Simulation summary

AM05 run on Lu6AuIn [Pm-3] (remark: doubtful: it includes the strain energy of another functional's geometry) finished: formation energy = -0.17 eV/atom
PET-OMat-S+D3(BJ) (machine-learned potential) run on ordered GaTe0.5Se0.5 [R3m] finished: formation energy = -0.41 eV/atom
DFT-r2SCAN run on PbZn2SeTe2 [Imm2] finished: formation energy = -0.48 eV/atom
PET-OMat-S (machine-learned potential) run on PdNiGe2 [P2_1/m] finished: formation energy = -0.35 eV/atom
MACE-MPA-0 (machine-learned potential) run on Zn2NCl [P-4m2] finished: formation energy = -0.21 eV/atom
PBE+D3(BJ) run on ZnSiN2 [P-6m2] finished: formation energy = 0.37 eV/atom
DFT (LDA) run on SnO [Cmce] (remark: doubtful: it includes the strain energy of another functional's geometry) finished: formation energy = -1.39 eV/atom; vs experiment: SnO (romarchite, P4/nmm): formation enthalpy = -285.8 kJ/mol
PET-OMat-S (machine-learned potential) run on BP [P-6m2] finished: formation energy = 0.90 eV/atom; vs experiment: BP (F-43m): formation enthalpy = -115.5 kJ/mol, or -0.5984 eV/atom (298 K, fluorine combustion calorimetry)
DFT-PBE run on Pb2TiSiO6 [P4/mmm] finished: formation energy = -2.02 eV/atom
DFT-PBE run on ordered Zr0.5Ti0.5S2 [P4/nbm], initial Pban structure finished: formation energy = -1.19 eV/atom
PBE+D3 run on ordered Mg0.5Zn0.5F2 [Cmmm] finished: formation energy = -2.88 eV/atom
r2SCAN+D3(BJ) run on SnCdO2 [P4mm] finished: formation energy = -1.14 eV/atom
DFT (LDA) run on NbSiC2 [R3m] (remark: doubtful: it includes the strain energy of another functional's geometry) finished: formation energy = 0.14 eV/atom
LAK run on Hf6CN5 [P-3m1] (remark: doubtful: it includes the strain energy of another functional's geometry) finished: formation energy = -1.72 eV/atom
DFT (LDA) run on CrVS2Se2 [P3m1] (remark: doubtful: it includes the strain energy of another functional's geometry) finished: formation energy = -0.78 eV/atom
PET-OMat-S (machine-learned potential) run on Zr2NbRu3Si3 [Amm2] finished: formation energy = -0.84 eV/atom